DFT results

Q: What does PBEsol+DMFT at 600 K with a fixed double counting give for rhombohedral Al4PdNiFe2 (R-3m) (double counting: fixed, bands: pbesol, kelvin: 600)?
A: The percentage of magnetic-ion-derived states at the poorer edge of the DMFT gap E_g, reported as 0 if E_g is zero or set by a wide band is 0.00 %.

Q: What does r2SCAN+rVV10 give for AlWO5 (P-1)?
A: The volume is 11.1 Å3/atom.

Task: estimate the DFT (r2SCAN) result for rhombohedral Sc2Fe3Ag3O3F12 (R32).
Answer: magnetisation μ₀M with spins free to rotate 0.00 T and resultant moment per magnetic site with spin orientations relaxed 0.00 Bohr magnetons

Task: estimate the hybrid DFT (HSE06) result for monoclinic CaLi4TeI4 (C2/m).
Answer: computed smallest valence-to-conduction band separation at the same k-point 4.19 eV and computed E_g (with SOC) 4.00 eV

Task: estimate the DFT (r2SCAN) result for hexagonal CaSb (P-62m) (NSP calculation).
Answer: volume 32.6 Å3/atom

Q: What does DFT (r2SCAN) give for cubic SiB4CO6 (F-43m)?
A: The net magnetic moment μ is 0.00 Bohr magnetons per atom.

Task: estimate the DFT (r2SCAN) result for orthorhombic Pd5CoTe4 (I222).
Answer: volume 19.3 Å3/atom

Q: What does hybrid DFT (HSE06) give for monoclinic Fe3SrCsO6 (P21)?
A: The volume is 18.4 Å3/atom.

Q: What does RPBE give for monoclinic GeBO2 (C2) (compare: mixture)?
A: The DFT-RPBE band gap energy E_g is 0.00 eV.

Task: estimate the hybrid DFT (HSE06) result for rhombohedral OsTiBiO6 (R3).
Answer: net magnetic moment μ 0.00 Bohr magnetons per atom

Q: What does DFT (r2SCAN) give for Ba2Sr2MnFeTa2O12 (P-4m2)?
A: The formation energy per atom is -2.96 eV atom⁻¹.

Q: What does DFT (r2SCAN) give for tetragonal Ga2Ge (P4/mmm)?
A: The formation energy per atom is 0.21 eV atom⁻¹.

Q: What does DFT (r2SCAN) give for tetragonal Al5InMn3 (P4/nmm)?
A: The D_calc is 5.01 g/cm3, the formation energy with respect to competing phases is 86 meV atom⁻¹, the cohesive energy is 3.50 eV atom⁻¹ and the D(E_F) is 0.33 per eV per atom.

Q: What does DFT (r2SCAN) give for trigonal Zr2Fe3NaO9 (P-3c1)?
A: The net magnetic moment μ is 0.00 Bohr magnetons per atom.

Q: What does r2SCAN+rVV10 give for orthorhombic Ge2SiS6 (Ibam)?
A: The net magnetic moment μ is 0.00 Bohr magnetons per atom.

Task: estimate the r2SCAN+rVV10 result for a monoclinic Mo5O14Cl2(010) slab (Cm).
Answer: surface energy σ 0.11 J m-2

Task: estimate the r2SCANh result for orthorhombic LiMn2O4 (lithium manganese(III,IV) oxide) (Imma).
Answer: energy gap at the r²SCANh level 1.60 eV and difference between the direct and fundamental band gaps (r2SCANh) 0.08 eV
Experiment gives LiMn2O4 (Fd-3m) a band gap of 1.2 eV.

Q: What does r2SCAN+rVV10 give for monoclinic CaCI (C2/m)?
A: The formation energy per atom is -0.97 eV atom⁻¹.

Task: estimate the DFT (r2SCAN) result for a tetragonal W4TiSi3(100) slab (I4/mcm).
Answer: work function 4.08 eV

Task: estimate the hybrid DFT (HSE06) result for monoclinic bismuth manganese trioxide (C2/c).
Answer: computed smallest valence-to-conduction band separation at the same k-point 1.41 eV, D_calc 8.44 g/cm3 and formation energy with respect to competing phases 67 meV atom⁻¹
As measured, it has a band gap of 0.9 eV (monoclinic distorted perovskite, powder, soft X-ray emission and absorption). As measured, BiMnO3 (perovskite) has a density of 8.43 g/cm³ (from unit-cell volume).

Task: estimate the DFT (r2SCAN) result for orthorhombic Ag2SiO3 (silver metasilicate) (Aem2).
Answer: formation energy per atom -1.50 eV atom⁻¹

Q: What does DFT (r2SCAN) give for tetragonal CoFeBaAs2 (I-4m2)?
A: The max. atomic moment is 2.88 Bohr magnetons, the magnetization is 0.00 T and the magnitude of the spin polarization at the Fermi level is 0.00 %.

Task: estimate the DFT (r2SCAN) result for triclinic HgAs2S4 (P1).
Answer: volume 26.0 Å3/atom

Task: estimate the DFT (r2SCAN) result for orthorhombic CoNaH4 (Imma).
Answer: first-stage gravimetric H2 release capacity 2.35 %

Task: estimate the hybrid DFT (HSE06) result for orthorhombic NiYBaO4 (Pnma).
Answer: computed VBM–CBM gap 2.14 eV

Q: What does r2SCANh give for triclinic Na4TiO4 (sodium orthotitanate) (P-1)?
A: The computed smallest valence-to-conduction band separation at the same k-point is 4.86 eV, the D_calc is 2.72 g/cm3 and the formation energy with respect to competing phases is -64 meV atom⁻¹.

Task: estimate the DFT (r2SCAN) result for hexagonal Ir3Mn (P63/mmc).
Answer: net magnetic moment μ 0.00 Bohr magnetons per atom

Q: What does DFT (r2SCAN) give for triclinic ScPmSiO5 (P-1)?
A: The volume is 12.3 Å3/atom.

Q: What does DFT (r2SCAN) give for rhombohedral ZnMnZr4Ca2As7 (R3m)?
A: The net magnetic moment μ is 0.00 Bohr magnetons per atom.

Task: estimate the PET-MAD, by classical dynamics result for LiF (lithium fluoride) (element: Li, temperature: 800, vacancies: 0) (remark: an upper limit).
Answer: log₁₀ D_tr of Li in the defect-free crystal at 800 K (uMLIP-MD, value or upper bound) -8.11 cm²/s and log10 of the Li-ion conductivity (or its upper bound) at 800 K in the defect-free crystal from MD with a universal machine-learning potential -2.99 S/cm

Q: What does r2SCAN+rVV10 give for RuAu3P3 (P21)?
A: The volume is 16.2 Å3/atom.

Q: What does DFT (r2SCAN) give for Hf3B (Cmcm)?
A: The volume is 17.9 Å3/atom.